Calculations on monoclinic PtNi7Si8 (Cm, No. 8) (-1.5% uniaxial strain along [010]) with DFT (PBE) yield a volume of 12.6 Å^3/atom.

Calculations on tetragonal ordered ZnTe0.5S0.5 (P4/mmm, No. 123) with DFT (PBE) yield a volume of 20.5 Å^3/atom.

With DFT (PBEsol), we obtain for cubic PbZrO3 (Pm-3m, No. 221) (started as Pmmm) a volume of 14.2 Å^3/atom. In the lab, PbZrO3 (Pbam) shows a volume of 14.25 Å³/atom (300 K, diffraction).

Calculations on tetragonal CdZrO2Br2 (P4mm, No. 99) (at 4 GPa) with r2SCAN+rVV10 yield a volume of 17.4 Å^3/atom.

With SevenNet-l3i5 (machine-learned potential), we obtain for tetragonal ErNbO4 (I-4m2, No. 119) (+2% biaxial strain in the (001) plane) a volume of 15.2 Å^3/atom.

With PET-OMat-S (machine-learned potential), we obtain for In2GaAlAs4 (Pm) a volume of 26.5 Å^3/atom.

Calculations on tetragonal La2CuAl (P4/mmm, No. 123) with DFT (PBE) yield a volume of 26.0 Å^3/atom.

Calculations on Y2Sc2InN5 (I4/mmm) with DFT (PBE) yield a volume of 13.2 Å^3/atom.

Calculations on tetragonal LuNi2B2C (I4/mmm, No. 139) (+1.5% biaxial strain in the (001) plane) with DFT (PBEsol) yield a volume of 10.4 Å^3/atom.

Calculations on orthorhombic CoZn3Cr8O16 (C222, No. 21) with PBE+U yield a volume of 10.9 Å^3/atom.

With rev-vdW-DF2, we obtain for trigonal WMoS2Te2 (P3m1, No. 156) a volume of 21.5 Å^3/atom.

With DFT (PBE), we obtain for SnTi3C2Ge2 (P3m1) a volume of 17.6 Å^3/atom.

Calculations on TiVGeSi3 (C2) (-0.8% uniaxial strain along [001]) with DFT (PBE) yield a volume of 13.9 Å^3/atom.

Calculations on HfTeF2 (P4/mmm) (+2% biaxial strain in the (001) plane) with RPBE yield a volume of 25.7 Å^3/atom.

Calculations on Cd3MnFeO5 (Cm) with PBE+U yield a volume of 12.7 Å^3/atom.

With DFT (PBE), we obtain for trigonal GeSi5C6 (P31m, No. 157) (-0.5% biaxial strain in the (10-10) plane) a volume of 10.7 Å^3/atom.

With DFT (PBEsol), we obtain for orthorhombic KScNb2O6 (Amm2, No. 38) a volume of 12.8 Å^3/atom.

With PBE+U, we obtain for monoclinic KCu2CoF7 (C2/c, No. 15) a volume of 14.2 Å^3/atom.

With vdW-DF, we obtain for orthorhombic Ba2SrZrTi2O9 (Cmmm, No. 65) a volume of 13.9 Å^3/atom.

Calculations on B2 YRh (at 2 GPa) with DFT-LDA yield a volume of 18.6 Å^3/atom. Measurements on YRh (Pm-3m) at ambient pressure find a volume of 19.77 Å³/atom (diffraction).

With PET-MAD-S 1.6 (machine-learned potential), we obtain for CoAuSe4 (P21/c) (+2% biaxial strain in the (001) plane) a volume of 20.1 Å^3/atom.

Calculations on WMoO2S2 (P-6m2) with vdW-DF2 yield a volume of 15.8 Å^3/atom.

Calculations on cubic MoRuSi (F-43m, No. 216) with r2SCAN meta-GGA yield a volume of 16.1 Å^3/atom.

Calculations on TaNb3P4 (Pmm2) with WC yield a volume of 15.7 Å^3/atom.